DFT results

r²SCAN+rVV10 predicts that CdTl4Te3 (No. 72) has a net spin moment of 0.00 μ_B/atom.
DFT-HSE06 predicts that YLiRb2F6 (No. 225) has a calculated E_g of 9.35 eV.
DFT-HSE06 gives Sc2ZrCl4 (Cm) a calculated E_g^dir of 1.02 eV.
DFT-r2SCAN gives TcOsO4 (No. 4) a density of 9.15 g/cm3, an E_hull (compound itself excluded from the hull) of 8 meV per atom and an atomization energy per atom of 5.64 eV/atom.
Experiment gives Mn2CoO4 (spinel) a saturation moment per atom of 0.014 μB (4 K). r²SCAN+U+rVV10 predicts that Mn2CoO4 (No. 8) has a maximum local magnetic moment of 3.94 μ_B, a volume magnetization μ_0M of 0.78 T and an energy of the lowest non-ferromagnetic order relative to the ferromagnetic state of -38 meV per magnetic atom.
r²SCAN+rVV10 gives BeAl2S4 (I-4) a calculated E_g of 3.29 eV.
r²SCAN+rVV10 predicts that Ba4P2O (No. 139) has a net spin moment of 0.00 μ_B/atom.
When Cu2ZnGeSe4 (I-42m) is measured, the volume is 21.73 Å³/atom (diffraction). DFT-r2SCAN predicts that Cu2ZnGeSe4 (I-4) has a mean atomic volume of 21.8 Å^3/atom.
DFT-r2SCAN gives Ti3Ge (No. 82) a formation enthalpy of -0.48 eV/atom.
DFT-PBE gives RhMn4 (No. 87) a maximum local magnetic moment of 2.38 μ_B, a volume magnetization μ_0M of 0.00 T, an unsigned degree of spin polarisation at E_F of 0.0 % and an energy of the lowest non-ferromagnetic order relative to the ferromagnetic state of -180 meV per magnetic atom.
r²SCAN+U gives MnLiOF (No. 156) a net spin moment of 0.00 μ_B/atom.
DFT-PBE predicts that Ir3Sn (Pm-3m) has a net spin moment of 0.00 μ_B/atom.
r²SCANh predicts that Pb2YF7 (P1) has a mean atomic volume of 14.4 Å^3/atom.
r²SCAN+rVV10 gives MgMn4Te5 (P63/mmc) a maximum local magnetic moment of 4.41 μ_B, a volume magnetization μ_0M of 0.00 T and an energy of the lowest non-ferromagnetic order relative to the ferromagnetic state of -125 meV per magnetic atom.
r²SCAN+rVV10 predicts that NiCuRb2Cl6 (No. 65) has a net spin moment of 0.00 μ_B/atom.
DFT-r2SCAN gives NiCo2Fe (No. 225) a density of 8.70 g/cm3, an E_hull (compound itself excluded from the hull) of 99 meV per atom, an atomization energy per atom of 4.72 eV/atom and an electronic density of states at the Fermi level N(E_F) of 0.68 per eV per atom.
DFT-r2SCAN gives Li4MgNiSn2 (P-4m2) a mean atomic volume of 16.8 Å^3/atom.
Experiment gives Tl2PdCl4 (P4/mmm) a volume of 31.39 Å³/atom (diffraction). DFT-PBE gives Tl2PdCl4 (P4/mmm) a mean atomic volume of 32.7 Å^3/atom.
DFT-HSE06 predicts that InTeBr (No. 14) has a calculated E_g^dir of 2.52 eV and a calculated SOC-corrected band gap of 2.36 eV.
r²SCAN+U+rVV10 gives MnNa2I4 (No. 55) a net spin moment of 0.00 μ_B/atom.
DFT-r2SCAN predicts that LuLiO2 (No. 29) has a density of 8.02 g/cm3, an E_hull (compound itself excluded from the hull) of 88 meV per atom and an atomization energy per atom of 5.99 eV/atom.
r²SCAN+rVV10 predicts that AuHgSBr (No. 62) has a density of 7.39 g/cm3, an E_hull (compound itself excluded from the hull) of 70 meV per atom and an atomization energy per atom of 2.51 eV/atom.
DFT-r2SCAN gives CsAu2As (Imma) a mean atomic volume of 38.1 Å^3/atom.
DFT-r2SCAN gives Ga2NiU (No. 63) a net spin moment of 0.00 μ_B/atom.
r²SCAN+rVV10 gives InCrS2 (R3m) a formation enthalpy of -0.79 eV/atom.
DFT-r2SCAN predicts that Co3YNa2O8 (No. 166) has a formation enthalpy of -1.74 eV/atom.
r²SCAN+U predicts that Cr2MnO6 (No. 136) has a density of 5.00 g/cm3, an E_hull (compound itself excluded from the hull) of 15 meV per atom and an electronic density of states at the Fermi level N(E_F) of 0.09 per eV per atom.
DFT-r2SCAN predicts that RaO (No. 194) has a calculated E_g of 2.59 eV.
DFT-r2SCAN predicts that Li2SiTeO6 (R3) has a formation enthalpy of -1.97 eV/atom.
DFT-r2SCAN gives FeRbO2 (No. 33) (transition: Néel) an energy of the spin-disordered state relative to the magnetically ordered state of 227 meV per spin, a local magnetic moment ratio m_disordered/m_ordered of 102 % and a change in pressure from ordered to disordered local moments of 1.5 GPa.
DFT-r2SCAN gives LaCaNaSb2 (No. 156) a formation enthalpy of -1.13 eV/atom.
DFT-PBE gives Cr2NiO7 (No. 4) a mean atomic volume of 15.3 Å^3/atom.